First-principles data

| crystal | space group | system | measured | method | remark | result |
|---|---|---|---|---|---|---|
| ordered InGaS1.5Se1.5 | R3 | - | - | r2SCAN0 | - | theoretical widest gap near the Fermi level 1.438 eV; theoretical gap between filled and empty levels 1.438 eV |
| BaCu2O2 | I41/amd | sodium incorporated on the barium sublattice (NaBa), 1 in 6 | - | SOGGA11 | - | theoretical widest gap near the Fermi level 1.399 eV; theoretical gap between filled and empty levels 0.000 eV |
| Cu2ZnSnS4 | Pmn21 | - | - | HSE06 hybrid DFT | doubtful | theoretical widest gap near the Fermi level 1.339 eV |
| stishovite (SiO2) | - | hydrogen incorporated on the oxygen sublattice (HO), 25% H | undoped SiO2 (P42/mnm): optical gap = 8.75 eV (single crystal, 290 K, optical absorption threshold) | HSE06 hybrid DFT | - | theoretical widest gap near the Fermi level 3.357 eV; theoretical gap between filled and empty levels 0.000 eV |
| chalcopyrite MgSiAs2 | I-42d | - | band gap = 1.83 eV | MS-B86bl | - | theoretical widest gap near the Fermi level 1.474 eV; theoretical gap between filled and empty levels 1.474 eV |
| Al7P4As3 | Cm | neutral aluminum vacancy (VAl) (site 1 of 7), 42-atom cell | - | HSE12s | - | theoretical widest gap near the Fermi level 0.818 eV; theoretical gap between filled and empty levels 0.709 eV; net spin moment of the cell 3 μB; largest spin moment on one atom 0.303 μB |
| Ge5Si7 | Pm | boron incorporated on the silicon sublattice (BSi) (site 3 of 7), 1 in 14 | - | r2SCAN meta-GGA | - | theoretical widest gap near the Fermi level 0.500 eV; theoretical gap between filled and empty levels 0.000 eV |
| Ba2LaRuO6 | P-1 | neutral O vacancy (site 3 of 3), 30-atom cell | - | HSE06 hybrid DFT | not the ground state; doubtful | theoretical widest gap near the Fermi level 0.446 eV |
| MnCr2Se4 | P-1 | neutral hydrogen in an interstitial position (H(i)), 28-atom cell | - | HSE06 hybrid DFT | - | theoretical widest gap near the Fermi level 1.151 eV; theoretical gap between filled and empty levels 1.151 eV; net spin moment of the cell 1 μB; largest spin moment on one atom 4.387 μB |
| SrAlNbO5 | C2/c | Cd substituting for Al, 1 in 4 | - | RS-DDH | - | theoretical widest gap near the Fermi level 3.560 eV; theoretical gap between filled and empty levels 0.923 eV; net spin moment of the cell 1 μB; largest spin moment on one atom 0.312 μB |
| Ba2ZrPdO6 | Fm-3m | - | - | GGA-PBEsol | - | theoretical widest gap near the Fermi level 1.176 eV; theoretical gap between filled and empty levels 1.176 eV |
| Cd4Hg3Te7 | P1 | neutral cadmium-on-mercury antisite defect (CdHg) (site 3 of 3), 28-atom cell | - | HSE06 hybrid DFT | - | theoretical widest gap near the Fermi level 0.867 eV; theoretical gap between filled and empty levels 0.867 eV |
| Ag3MnP2O8 | P-1 | neutral oxygen vacancy (VO) (site 1 of 4), 42-atom cell | - | GGA-PBEsol | - | theoretical widest gap near the Fermi level 0.415 eV; theoretical gap between filled and empty levels 0.415 eV |
| Ag3PO4 | P-1 | cobalt incorporated on the silver sublattice (CoAg) (4-fold site), 1 in 12 | - | N12 | doubtful: the moment doesn't fit the electron count, so bands are partly filled on this k-mesh | theoretical widest gap near the Fermi level 0.267 eV; theoretical gap between filled and empty levels 0.000 eV |
| K2SrNiN6O12 | Fm-3 | - | - | HSE06 hybrid DFT | - | theoretical widest gap near the Fermi level 3.671 eV; theoretical gap between filled and empty levels 3.671 eV; largest spin moment on one atom 1.584 μB |
| ordered Ge0.5625Si0.4375 | R3m | - | - | HSE06 hybrid DFT | - | theoretical widest gap near the Fermi level 0.912 eV; theoretical gap between filled and empty levels 0.912 eV |
| Si4CGe3 | Pmm2 | neutral Si vacancy (next to 4 Ge), 32-atom cell | - | HISS | - | theoretical widest gap near the Fermi level 0.406 eV; theoretical gap between filled and empty levels 0.406 eV |
| stannite Ag2CdGeSe4 | I-42m | - | - | HSE06 hybrid DFT | - | theoretical widest gap near the Fermi level 0.986 eV; theoretical gap between filled and empty levels 0.986 eV |
| Sc4C3 | I-43d | bromine incorporated on the carbon sublattice (BrC), 1 in 12 | - | DD-PBE0 | doubtful: the moment doesn't fit the electron count, so bands are partly filled on this k-mesh | theoretical widest gap near the Fermi level 0.278 eV; theoretical gap between filled and empty levels 0.000 eV; net spin moment of the cell 1.5 μB; largest spin moment on one atom 0.131 μB |
| Rb2TeO4 | I4/mmm | neutral H interstitial, 35-atom cell | - | HSE06 hybrid DFT | - | theoretical widest gap near the Fermi level 2.211 eV; theoretical gap between filled and empty levels 0.000 eV |
| PtS | P42/mmc | Nb substituting for Pt, 1 in 16 | undoped PtS (P42/mmc): optical gap = 0.8 eV (298 K) | LAK | doubtful: the moment doesn't fit the electron count, so bands are partly filled on this k-mesh | theoretical widest gap near the Fermi level 0.255 eV; theoretical gap between filled and empty levels 0.000 eV |
| chalcopyrite ZnSiAs2 | - | - | band gap = 1.7 eV | HSE06 hybrid DFT | - | theoretical widest gap near the Fermi level 1.784 eV; theoretical gap between filled and empty levels 1.784 eV |
| SrAg2S2 | I41/amd | - | - | HSE06 hybrid DFT | - | theoretical widest gap near the Fermi level 3.031 eV; theoretical gap between filled and empty levels 3.031 eV |
| Sb2S2Te | R3m | Bi substituting for Sb (next to 3 S and 3 Te), 1 in 14 | - | r2SCAN+D3(BJ) | doubtful: the cells may differ in a second way, such as a distortion that only some of them made, so their differences needn't come from the stated change | theoretical widest gap near the Fermi level 0.941 eV; theoretical gap between filled and empty levels 0.941 eV |
| RbI3 | Pnma | calcium incorporated on the rubidium sublattice (CaRb), 1 in 8 | - | r2SCAN meta-GGA | - | theoretical widest gap near the Fermi level 0.858 eV; theoretical gap between filled and empty levels 0.000 eV |
| orthorhombic Ba2SiO4 | Pnma | - | - | DD-r2SCANH | - | theoretical widest gap near the Fermi level 7.793 eV; theoretical gap between filled and empty levels 7.793 eV |
| Na2HOBr | P21/m | - | - | optB88-vdW | - | theoretical widest gap near the Fermi level 3.667 eV; theoretical gap between filled and empty levels 3.667 eV |
| CuPt-ordered Ga2PAs | R3m | - | GaP0.5As0.5 (alloy, F-43m): band gap = 2.05 eV | DFT-LDA | - | theoretical widest gap near the Fermi level 0.847 eV; theoretical gap between filled and empty levels 0.847 eV |
| ordered Sr0.25Ca0.75O | Pm-3m | rubidium incorporated on the strontium sublattice (RbSr), 1 in 8 | - | HSE06 hybrid DFT | - | theoretical widest gap near the Fermi level 4.237 eV; theoretical gap between filled and empty levels 0.000 eV; net spin moment of the cell 1 μB; largest spin moment on one atom 0.168 μB |
| thortveitite-type In2Si2O7 | - | - | - | HLE17 | - | theoretical widest gap near the Fermi level 3.801 eV; theoretical gap between filled and empty levels 3.801 eV |
| GaAl5N6 | Amm2 | - | - | HSE06 hybrid DFT | - | theoretical widest gap near the Fermi level 4.207 eV; theoretical gap between filled and empty levels 4.207 eV |
| Zn2HfO4 | Imma | - | - | HSE06 hybrid DFT | - | theoretical widest gap near the Fermi level 3.927 eV; theoretical gap between filled and empty levels 3.927 eV |